Compound	Space group	System	Method	Remark	Result	lab value
As₂CaCu₆	#123	under +3.38% shear between [110] and [001]	r2SCAN	-	average nearest-neighbor distance ⟨d_NN⟩ 2.492 Å	-
FrHgLiS₂	#119	-	HSE06	-	ρ 6.124 g/cc; average nearest-neighbor distance ⟨d_NN⟩ 2.812 Å; unit-cell edge length a 4.292 Å; c lattice constant 14.56 Å; mean distance d_avg of the 4 nearest atoms from the S site 2.575 Å	-
C₁₀H₆O₆	#15	under 1 GPa pressure	HISS	-	calculated E_g (direct) 3.461 eV	-
In₂O	#166	-	r²SCAN+D3(BJ)	-	ΔH_f -0.78 eV per atom	-
CoNiAg2	P-6m2	-	EAM (force field)	without LO-TO splitting	highest phonon wavenumber at q = 0 (without LO–TO splitting) 234 cm-1	-
IrO₄Sr₂	#10	-	vdW-DF-cx	-	DOS within ~0.2 eV of E_F 0.532 states/eV per atom; electron spin polarization in an energy window around E_F -64.98 %; largest single-site spin moment (m_max) 0.457 Bohr magnetons	IrO4Sr2 (tetragonal layered perovskite, I41/acd): ordered moment = 0.36 μB (single crystal, for Ir, single-crystal neutron scattering)
CrMn₆Ta₅	#71	-	LDA	-	DOS within ~0.4 eV of E_F 0.820 states/eV per atom	-
C₂₀H₁₃Br₂Sb	#2	-	r²SCAN+D4	doubtful	electron band mass 4.39 m_0	-
PbCdSn2Se4	Cccm	-	HSE06	-	calculated bandgap energy 0.00 eV	-
Heusler AlFe₂V	-	(001) plane strained biaxially by -1%	LDA	-	lowest zone-center optical phonon frequency (negative if imaginary) 244.0 cm-1	-
HfMoSi2C4	P3m1	on the lattice of TiMoSi2C4	MACE-MPA-0 (machine-learned potential)	-	C11 321.2 GPa; C12 143.2 GPa; C13 204.1 GPa; C33 125.5 GPa; C44 19.09 GPa	-
Al₃CoGaRuSc₃	#174	-	r2SCAN	-	DOS within ~0.4 eV of E_F 0.523 states/eV per atom	-
AgCoCu₃	#160	(0001) plane strained biaxially by -3%	vdW-DF-C09	-	DOS within ~0.2 eV of E_F 0.579 states/eV per atom; electron spin polarization in an energy window around E_F -45.20 %; largest single-site spin moment (m_max) 1.502 Bohr magnetons	-
Sc2FeAl4Ge2	I4/mmm	-	r2SCAN	-	unit-cell edge length a 4.022 Å; c lattice constant 18.86 Å; ρ 4.343 g/cc; average nearest-neighbor distance ⟨d_NN⟩ 2.559 Å	-
AgCsNpS₃	#63	(001) plane strained biaxially by +1.2%	PBEsol	-	DOS within ~0.4 eV of E_F 0.997 states/eV per atom; electron spin polarization in an energy window around E_F 100 %; largest single-site spin moment (m_max) 2.982 Bohr magnetons; E(ε) − E(0) 1.760 meV atom⁻¹; average in-plane stress (tensile positive) 0.864 GPa	-
SbSe₂Sn	#11	-	LDA	doubtful: it includes the strain energy of another functional's geometry	ΔH_f -0.25 eV per atom	-